GdBi3O6 (C2/m)
functional: r²SCAN+rVV10
computed band gap E_g: 2.3 eV

YPtAs (P6_3/mmc)
functional: DFT-r2SCAN
computed band gap E_g: 0.0 eV

CrHS2 (I4_1md)
functional: DFT-PBE
computed band gap E_g: 0.7 eV

Ba2MgSb2 (Pmmn)
functional: DFT-r2SCAN
computed band gap E_g: 0.8 eV

LaRu4B4 (P4_2/nmc)
functional: DFT-r2SCAN
computed band gap E_g: 0.0 eV

NbC (niobium monocarbide) (P-6m2)
functional: DFT-r2SCAN
computed band gap E_g: 0.0 eV
experiment: NbC (phase not stated): band gap = 0 eV (a metal, no gap)

baddeleyite-type NbON (P21/c)
functional: DD-r²SCANH with spin-orbit coupling
computed band gap E_g: 2.7 eV
experiment: NbON (P21/c): optical gap = 2.1 eV (at an unstated temperature, on a film)

UCoP2 (P4/nmm)
functional: DFT-r2SCAN
computed band gap E_g: 0.0 eV